DFT results

Compound  Symmetry  System  Functional  Remark  Ionization potential (IP) [eV]  observed
rutile TiO2  P42/mnm  (100) surface, 9.2 Å film  revPBE  -  7.53  TiO2 (P42/mnm): ionisation energy = 8 eV ((110) face)
B1 rubidium chloride(001) surface  -  film 9.8 angstroms in thickness  DFT (PBE)  -  5.96  -
ordered Mg0.25Zn0.75O(100) surface  Imm2  film 5.2 angstroms in thickness  DFT (PBEsol)  -  5.41  -
In3PAs2(11-20) surface  P3m1  film 6.4 angstroms in thickness  HSEsol  -  5.45  -
ordered Cd0.5Zn0.5Te(110) surface  I-42d  film 11.1 angstroms in thickness  PBE+D3(BJ)  -  5.16  -
BeZn2S2Se(010) surface  Imm2  film 5.6 angstroms in thickness  revPBE+D3(BJ)  -  5.54  -
MgSiN2  R-3m  (11-20) surface, 4.2 Å film  DFT (PBEsol)  -  3.99  -
corundum-type In2O3  R-3c  (0001) surface, 12.1 Å film  r2SCAN meta-GGA  -  6.40  In2O3 (Ia-3): ionisation energy = 8.15 eV
ordered WTe1.5S0.5  -  ultrathin sheet  HSE06 hybrid DFT  -  5.11  -
InGaSSe  R3m  ultrathin sheet, 4 layers thick  HSE03  -  5.92  -
tetragonal tin monoxide  -  ultrathin sheet, 2 layers thick  PBE+D3(BJ)  -  4.52  SnO (P4/nmm): ionisation energy = 4.65 eV (film, p-type, measured in air, photoelectron spectroscopy in air)
SiO2 (silica)  -  (100)-oriented slab, roughly 10 angstroms thick  DFT (PBE)  -  8.52  -
HInO2(100) surface  Pmn21  film 6.6 angstroms in thickness  HSE06@PBE  -  8.05  -
KMgBi(100) surface  P4/nmm  film 9.7 angstroms in thickness  HSE06@PBE  -  3.70  -
wurtzite AlP  P63mc  (10-10) surface, 16.7 Å film  r2SCAN meta-GGA  -  5.96  -
Rb4HCl3(110) surface  P4/mmm  film 16.1 angstroms in thickness  HSE06@PBE  -  4.64  -
ordered Hg0.8Zn0.2Se(11-20) surface  R3m  film 6.4 angstroms in thickness  r²SCAN+D3(BJ)  -  5.56  -
Hf3SeS5  -  sheet  HSE06 hybrid DFT  -  6.70  -
bismuth-I(11-20) surface  -  film 6.9 angstroms in thickness  DFT (PBE)  -  4.42  -
SnSiO4  Cmmm  (010) surface, 9.7 Å film  DFT (PBEsol)  -  7.02  -
BiTeI  P63mc  sheet, 1 layer  PBE0@PBE  doubtful  6.30  -
ordered Si0.5Ge0.5O2(100) surface  P-421m  film 4.4 angstroms in thickness  r2SCAN meta-GGA  -  8.31  -
baddeleyite-type hafnium oxide(001) surface  -  film 7.8 angstroms in thickness  DFT-LDA  -  7.54  -
SnSSe  Cm  sheet, 1 layer  LAK  doubtful  6.45  -